TiCu4ZnAl2 (space group #123) was studied in HSE06 (remark: without LO-TO splitting), where its top optical phonon equals 324 cm-1.
Within PET-OMat-S (machine-learned potential), NaKHgTe (space group F-43m) (remark: without LO-TO splitting) is found to have a top optical phonon of 126 cm-1.
Within HSE06, Ru3Mo3N4 (space group #99) is found to have a net moment of 0.23 μB/atom.
Within r2SCAN, HfTa2V3C3 (space group #156) is found to have a density of 10.60 g/cm³, a mean distance to the nearest neighbour of 2.103 Å, a lattice constant a of 3.032 Å, a lattice constant c of 14.35 Å and a mean distance from the Hf site to its 3 nearest neighbours of 2.255 Å.
BaAgCl6 (space group #166) was studied in LDA, where its density of states within about 0.2 eV of the Fermi level equals 0.340 states/eV per atom.
In the lab, MoP2 (Cmc21) shows a = 3.145, b = 11.184, c = 4.984 Å (X-ray powder diffraction, on the paper's own axes). Within r2SCAN, MoP2 (space group #36) is found to have a lattice constant a of 3.163 Å, a lattice constant b of 11.20 Å, a lattice constant c of 5.001 Å, a density of 5.922 g/cm³, a mean distance to the nearest neighbour of 2.267 Å and a shortest distance from Mo to its first shell of neighbours of 2.481 Å.
When CoPd3 (alloy, Fm-3m) is measured, the saturation moment per atom is 0.85 μB (magnetic induction). CoPd3 (space group #123) was studied in LDA, where its net moment equals 0.69 μB/atom.
Within PBEsol, α-Hf (+1% biaxial strain in (10-10), no Poisson relaxation) is found to have a density of states within about 0.2 eV of the Fermi level of 0.827 states/eV per atom, a mean Fermi velocity of 3.847 10⁵ m/s, a Drude plasma energy (mean over directions) of 4.151 eV, a resistivity times mean free path, ρλ (mean over directions) of 13.89 10⁻¹⁶ Ω m², an energy relative to the unstrained cell of 3.763 meV/atom and a mean in-plane stress, positive in tension of 2.664 GPa.